Crystal; Symmetry; Case; Theory; Remark; Result; observed
CuMnO2; C2/m; on the r2SCAN+U structure; HISS; -; calculated least direct gap 3.00 eV; -
fluorite thorium oxide; -; -; RPBE; -; formation energy -3.69 eV/atom; formation enthalpy -1230.5 kJ/mol (single crystal, 298 K)
GdPd; Cmcm; -; rVV10; in its own antiferromagnetic order; net magnetic moment 0.00 μB/atom; -
skutterudite cobalt triphosphide; -; -; r²SCAN; -; formation energy -0.50 eV/atom; formation enthalpy -65 kcal/mol (298 K)
BaH2; Pnma; -; RPBE; -; "lattice constant a 6.960 Å; lattice constant b 4.217 Å; lattice constant c 7.955 Å"; a = 6.81, b = 4.168, c = 7.87 Å (powder X-ray diffraction, on the paper's own axes)
YAG (yttrium aluminium garnet); -; -; GGA-PBEsol; -; "isotropic shear modulus 106 GPa; isotropic Young's modulus 266 GPa; isotropic Poisson's ratio 0.254; elastic constant C11 320 GPa; elastic constant C12 111 GPa; elastic constant C13 111 GPa"; shear modulus 114 GPa (single crystal, 295 K, from measured single-crystal elastic constants), Young's modulus 280 GPa (garnet, 300 K), Poisson's ratio 0.25 (single crystal), C11 333.2 GPa (garnet, single crystal, 298 K), C12 111 GPa (single crystal, 300 K)
B11 Li6 O22 Rb5; C2, no. 5; -; HSE; -; volume 12.5 Å³/atom; volume 12.34 Å³/atom (153 K, diffraction)
B20 osmium monosilicide; -; -; AM05; -; calculated least direct gap 0.54 eV; band gap 0.34 eV (cubic FeSi type, 300 K)
Li2SiO3; Cmc21; -; rev-vdW-DF2; -; calculated band gap 5.24 eV; -
LuLF (LiLuF₄); I4₁/a, no. 88; -; HSE; -; "isotropic shear modulus 37.2 GPa; isotropic Young's modulus 97.8 GPa; isotropic Poisson's ratio 0.315; elastic constant C11 134 GPa; elastic constant C12 54.9 GPa; elastic constant C13 63.1 GPa"; -
cubic cerium(IV) oxide; -; -; HSE06+D3; -; calculated band gap 3.72 eV; band gap 3.23 eV (fluorite, diffuse reflectance)
Sc3CrO6; R-3; -; MS2; -; formation energy -3.37 eV/atom; -
body-centered cubic silver(I) phosphate; -; -; r2SCANh; -; calculated least direct gap 1.60 eV; -
fluorite europous fluoride; -; -; BLYP; -; lattice constant a 5.938 Å; a = 5.84 Å (powder diffraction)
hcp scandium; -; -; LAK; -; volume 25.7 Å³/atom; volume 24.81 Å³/atom (diffraction)
scheelite-type NaIO4; I41/a; -; revPBE+D3; -; "lattice constant a 5.367 Å; lattice constant c 12.055 Å"; a = 5.32, c = 11.93 Å (scheelite type)
B2 Bi4 O9; P2₁/c, no. 14; -; GGA-PBEsol; -; electronic permittivity 5.58; -
B11 TiAu; -; -; PET-OMATPES (a learned potential that was trained on r2SCAN), at its own relaxed structure and not DFT's; -; formation energy -0.49 eV/atom; -
GaV₄S₈ (gallium vanadium sulfide); F4̄3m, no. 216; -; LAK; -; net magnetic moment 0.38 μB/atom; saturation moment per atom 0.062 μB
Ti₃GeC₂ MAX phase; -; -; r2SCANh; the same as without the splitting, since it is a metal in r²SCANh; highest phonon at Γ with LO-TO splitting 691 cm⁻¹; -
GaNb4S8; F-43m; -; PBE+D3; -; formation energy -1.08 eV/atom; -
rocksalt chromium(III) nitride; -; -; r²SCAN; without LO-TO splitting; highest zone-center phonon frequency 382 cm-1; CrN (Fm-3m): highest zone-centre phonon 403 cm⁻¹ (film, 300 K, far-infrared ellipsometry)
KSb5S8; Pc; -; revPBE; it relaxed far from the starting structure; calculated least direct gap 1.97 eV; optical gap 1.82 eV (crystalline)
rubidium cobalt trifluoride (RbCoF₃); Pm3̄m, no. 221; on the r2SCAN+U structure; HSE; on the structure from r²SCAN+U; electronic permittivity 2.36; electronic permittivity 2.18 (infrared reflectivity fit)